Q: What does PBE give for Li<sub>2</sub>HfWO<sub>6</sub> [No. 146] (+2.4% uniaxial strain along [0001])?
A: The length of lattice vector a is 5.172 angstrom, the c-axis lattice parameter is 14.28 angstrom, the theoretical density is 7.114 g cm⁻³, the average nearest-neighbor distance ⟨d<sub>NN</sub>⟩ is 1.969 angstrom, the distance from hafnium to the closest atom in its first coordination shell is 2.013 angstrom and the maximum first-shell Hf–neighbour separation r<sub>max</sub> is 2.181 angstrom.

Task: estimate the r2SCAN result for C-type La<sub>2</sub>O<sub>3</sub> (+2.4% biaxial strain in the (111) plane).
Answer: length of lattice vector a 11.48 angstrom, theoretical density 5.730 g cm⁻³, average nearest-neighbor distance ⟨d<sub>NN</sub>⟩ 2.419 angstrom, distance from lanthanum to the closest atom in its first coordination shell 2.399 angstrom, maximum first-shell La–neighbour separation r<sub>max</sub> 2.537 angstrom and out-of-plane strain ε<sub>⊥</sub> for the (111) orientation -2.217 %
As measured, unstrained La2O3 (cubic, Ia-3) has a = 11.309 Å (powder, 298 K, minority phase in V-Fe-Ti-Cr-La alloy, 5 at% La, XRD Rietveld refinement) and a density of 5.898 g/cm³.

Task: estimate the r2SCAN result for Ga<sub>4</sub>C [No. 215] (at 8 GPa).
Answer: length of lattice vector a 4.172 angstrom, theoretical density 6.653 g cm⁻³, average nearest-neighbor distance ⟨d<sub>NN</sub>⟩ 2.002 angstrom, distance from gallium to the closest atom in its first coordination shell 2.002 angstrom, maximum first-shell Ga–neighbour separation r<sub>max</sub> 2.002 angstrom and volume strain ε<sub>V</sub> -8.436 %

Task: estimate the PBEsol result for Ba<sub>2</sub>TiSnO<sub>6</sub> [No. 123] (-1.2% biaxial strain in the (001) plane).
Answer: length of lattice vector a 4.011 angstrom, c-axis lattice parameter 8.152 angstrom, theoretical density 6.803 g cm⁻³, average nearest-neighbor distance ⟨d<sub>NN</sub>⟩ 2.156 angstrom, distance from oxygen to the closest atom in its first coordination shell 1.965 angstrom and maximum first-shell O–neighbour separation r<sub>max</sub> 2.111 angstrom

Task: estimate the PBE result for Ga<sub>3</sub>Al<sub>2</sub>As<sub>3</sub>Sb<sub>2</sub> [No. 119] (at 3 GPa).
Answer: length of lattice vector a 4.137 angstrom, c-axis lattice parameter 29.14 angstrom, theoretical density 4.871 g cm⁻³, average nearest-neighbor distance ⟨d<sub>NN</sub>⟩ 2.505 angstrom, distance from antimony to the closest atom in its first coordination shell 2.605 angstrom and maximum first-shell Sb–neighbour separation r<sub>max</sub> 2.613 angstrom

Task: estimate the PBE result for PX-phase PbTiO<sub>3</sub> (-0.75% biaxial strain in the (001) plane).
Answer: length of lattice vector a 12.59 angstrom, c-axis lattice parameter 3.813 angstrom, theoretical density 6.666 g cm⁻³, average nearest-neighbor distance ⟨d<sub>NN</sub>⟩ 1.931 angstrom, distance from oxygen to the closest atom in its first coordination shell 1.780 angstrom and maximum first-shell O–neighbour separation r<sub>max</sub> 1.970 angstrom
Experiment gives unstrained PbTiO3 (P4mm) a density of 7.9 g/cm³ (single crystal). Experiment gives unstrained PbTiO3 (I4/m) a = 12.385, c = 3.82 Å (293 K, diffraction).

Task: estimate the PBEsol result for InGaO3 [Cm] (+3.6% biaxial strain in the (001) plane).
Answer: length of lattice vector a 12.98 angstrom, b lattice parameter 3.346 angstrom, c-axis lattice parameter 5.974 angstrom, theoretical density 6.097 g cm⁻³, average nearest-neighbor distance ⟨d<sub>NN</sub>⟩ 1.950 angstrom and distance from indium to the closest atom in its first coordination shell 2.008 angstrom

Task: estimate the r2SCAN result for HfZrCN [No. 156].
Answer: length of lattice vector a 3.205 angstrom, c-axis lattice parameter 5.529 angstrom, theoretical density 9.982 g cm⁻³, average nearest-neighbor distance ⟨d<sub>NN</sub>⟩ 2.296 angstrom, distance from carbon to the closest atom in its first coordination shell 2.289 angstrom and maximum first-shell C–neighbour separation r<sub>max</sub> 2.302 angstrom

Task: estimate the PBE result for Sr<sub>2</sub>ZrTiO<sub>6</sub> [No. 38].
Answer: length of lattice vector a 4.074 angstrom, b lattice parameter 8.090 angstrom, c-axis lattice parameter 8.145 angstrom, theoretical density 5.077 g cm⁻³ and average nearest-neighbor distance ⟨d<sub>NN</sub>⟩ 2.130 angstrom

Q: What does PBE give for β-NaFeO2-type MgSiN<sub>2</sub> (+1% uniaxial strain along [100])?
A: The length of lattice vector a is 5.362 angstrom, the b lattice parameter is 6.467 angstrom, the c-axis lattice parameter is 5.023 angstrom, the theoretical density is 3.066 g cm⁻³, the average nearest-neighbor distance ⟨d<sub>NN</sub>⟩ is 1.837 angstrom and the distance from nitrogen to the closest atom in its first coordination shell is 1.745 angstrom.
As measured, MgSiN2 (Pna21) has a = 5.282, b = 6.459, c = 4.986 Å (293 K, powder XRD, on the paper's own axes). As measured, unstrained MgSiN2 (Pna21) has a density of 3.12 g/cm³ (X-ray density, X-ray powder diffraction).

Task: estimate the PBE result for Ge<sub>2</sub>BiSb<sub>3</sub>Te<sub>8</sub> [No. 160] (+1% biaxial strain in the (0001) plane).
Answer: length of lattice vector a 4.375 angstrom, c-axis lattice parameter 79.49 angstrom, theoretical density 6.580 g cm⁻³, average nearest-neighbor distance ⟨d<sub>NN</sub>⟩ 3.035 angstrom, distance from bismuth to the closest atom in its first coordination shell 3.093 angstrom and maximum first-shell Bi–neighbour separation r<sub>max</sub> 3.363 angstrom

Task: estimate the r2SCAN result for SnTe [P63/mmc].
Answer: length of lattice vector a 5.399 angstrom, c-axis lattice parameter 6.420 angstrom, theoretical density 5.047 g cm⁻³ and average nearest-neighbor distance ⟨d<sub>NN</sub>⟩ 3.117 angstrom
As measured, SnTe (cubic, Fm-3m) has a density of 6.45 g/cm³.

Q: What does PBE give for SnSiGe<sub>2</sub> [No. 6] (Pm order with 56% unlike pairs)?
A: The length of lattice vector a is 7.246 angstrom, the b lattice parameter is 4.167 angstrom, the c-axis lattice parameter is 10.19 angstrom, the theoretical density is 4.726 g cm⁻³, the average nearest-neighbor distance ⟨d<sub>NN</sub>⟩ is 2.492 angstrom and the β (conventional cell) is 90.13 degrees.

Task: estimate the PBEsol result for CaZrPd<sub>4</sub>Bi<sub>2</sub> [No. 166] (+0.5% biaxial strain in the (0001) plane).
Answer: length of lattice vector a 4.792 angstrom, c-axis lattice parameter 23.87 angstrom, theoretical density 10.23 g cm⁻³, average nearest-neighbor distance ⟨d<sub>NN</sub>⟩ 2.781 angstrom, distance from bismuth to the closest atom in its first coordination shell 2.801 angstrom and maximum first-shell Bi–neighbour separation r<sub>max</sub> 3.459 angstrom

Task: estimate the PBEsol result for SrCaO<sub>2</sub> [No. 123].
Answer: length of lattice vector a 3.519 angstrom, c-axis lattice parameter 4.971 angstrom, theoretical density 4.309 g cm⁻³ and average nearest-neighbor distance ⟨d<sub>NN</sub>⟩ 2.485 angstrom

Task: estimate the PBEsol result for ZnFeGa<sub>4</sub>O<sub>8</sub> [No. 216] (at 9 GPa).
Answer: length of lattice vector a 8.244 angstrom, theoretical density 6.261 g cm⁻³, average nearest-neighbor distance ⟨d<sub>NN</sub>⟩ 1.950 angstrom and ⟨d<sub>NN</sub>⟩ (Zn site, 4-fold coordination) 1.940 angstrom